DFT results

At the PBEsol level, Zr$_2$CoIn$_8$ (P4/mmm) shows a volume of 20.8 Å³/atom. At the r2SCAN+D3(BJ)-ATM level, ScNaSnS4 (Imma) shows a volume of 23.1 Å³/atom. At the LDA level, SrO$_4$ (P2/m) shows a volume of 13.6 Å³/atom. According to MACE-MPA-0 (machine-learned potential), CoIr$_2$Ge$_4$ (C2/m) has a volume of 15.7 Å³/atom. As measured, unstrained Ta2VO6 (P42/mnm) has a volume of 11.05 Å³/atom (diffraction). According to MACE-MPA-0 (machine-learned potential), trirutile Ta$_2$VO$_6$ (+1% (001) biaxial strain) (remark: not the ground state) has a volume of 12.2 Å³/atom. According to MACE-MPA-0+D3(BJ) (machine-learned potential), In2Al6As6BiSb (Cm) has a volume of 25.8 Å³/atom. According to r2SCAN, La$_3$TiAl$_2$O$_9$ (P-3m1) has a volume of 11.3 Å³/atom. At the r2SCAN+D3(BJ) level, CBrN (Pmmn) (-0.8% (010) biaxial strain) shows a volume of 21.6 Å³/atom. According to LDA, TiCo (Pm-3m) (remark: not the ground state; doubtful) has a volume of 12.2 Å³/atom. As measured, unstrained TiCr2 (P63/mmc) has a volume of 14.05 Å³/atom (diffraction). At the CHGNet 0.3.0 (machine-learned potential) level, C14 TiCr$_2$ (P6$_3$/mmc) (-1.5% (10-10) biaxial strain) shows a volume of 13.4 Å³/atom. According to r2SCAN, L21 VFe$_2$Al (+1% (001) biaxial strain) has a volume of 11.5 Å³/atom. According to r2SCAN, TaTiCo6 (Pmm2) (-2% biaxial strain in the (001) plane) (remark: doubtful) has a volume of 11.8 Å³/atom. Experiment gives ZrS (P4/nmm) a volume of 19.88 Å³/atom (diffraction). At the PET-OMat-S (machine-learned potential) level, ZrS (F-43m) shows a volume of 23.8 Å³/atom. At the r2SCAN+D4 level, CTe2 (Ibam) (at 6 GPa) shows a volume of 21.5 Å³/atom. At the PBEsol level, RbNaMgCdBi2 (Pmm2) shows a volume of 33.0 Å³/atom. According to PBEsol, Ba2UCoS6 (Fm-3m) has a volume of 21.8 Å³/atom.